According to DFT-PBE, a (001)-oriented slab of columbium carbide (about 11 Å thick, with Hf for the outermost Nb) has a density of states within about 0.2 eV of the Fermi level of 0.312 states/eV per atom. At the DFT-PBE level, a (11-20)-oriented surface of TaTiSi$_{2}$ in P-6m2 (8.7 Å film) shows a work function of 3.1 eV. At the DFT-PBEsol level, a (101)-oriented surface of PtCoSi$_{4}$ in P4/mmm (9.6 Å film) shows a mean distance to the nearest neighbour of 2.325 Å, a distance between the film's outermost nuclei of 7.904 Å and a shortest distance between two atoms of 2.270 Å. At the DFT-PBEsol level, a (010)-oriented surface of Ti$_{2}$CSi in Pmc2$_{1}$ (4.7 Å film) shows a surface energy of 2.3 J/m². At the SCAN level, a neutral C interstitial defect (C$_{i}$) in A15 triniobium germanide (32-atom cell, Nb-rich) (remark: doubtful: it includes the strain energy of another functional's geometry) shows a defect formation energy of 1.7 eV. At the HSE06@PBE level, CdPbCs$_{2}$Br$_{3}$Cl$_{3}$ in Cmmm shows a calculated band gap of 2.5 eV. Measurements on NiSi2 (Fm-3m) find a volume of 13.17 Å³/atom (diffraction). According to DFT-PBE, nickel disilicide in Fm-3m has a volume of 13 Å³ per atom. At the TPSS level, a sheet of Sn3GeO4 in I4mm (2 layers) shows an electron affinity of 3.3 eV. At the PBE+D3(BJ) level, I substituting for Se (site 3 of 4) in Bi3Sb3Se4Te5 in P1 (1 in 8) shows a substitution energy of 0.1 eV. At the DFT-PBEsol level, MnCrAs$_{2}$ in Pmc2$_{1}$ (remark: doubtful) shows a density of states within about 0.2 eV of the Fermi level of 0.537 states/eV per atom and a spin polarisation near the Fermi level of -22.23 %. According to SevenNet-l3i5+D3(BJ) (machine-learned potential), a neutral Zn antisite on the Te site (Zn$_{Te}$) in ZnCdSeTe in R3m (28-atom cell, from the pure elements) has a defect formation energy of 2.4 eV. According to TPSS, Sn$_{3}$Ni$_{2}$Pd$_{4}$ in Amm2 has a density of states within about 0.4 eV of the Fermi level of 0.348 states/eV per atom. At the DFT (LDA) level, a 2D form of SnZrS$_{2}$Se$_{2}$ in Pm (2 layers) shows a work function of 6.1 eV. As measured, SnO2 (rutile, P42/mnm) has an ionisation energy of 8.5 eV. According to DFT-PBE, the (100) surface of rutile SnO2 in P42/mnm (4.8 Å film) has an ionization potential of 8.0 eV. At the AM05 level, a (001)-oriented surface of NiPtV in C2/c (6.4 Å film) (remark: doubtful: it includes the strain energy of another functional's geometry) shows a surface energy of 2.3 J/m². According to DFT-r2SCAN, a (110)-oriented surface of thorium disilicide in I4$_{1}$/amd (5.8 Å film) has a work function of 3.7 eV.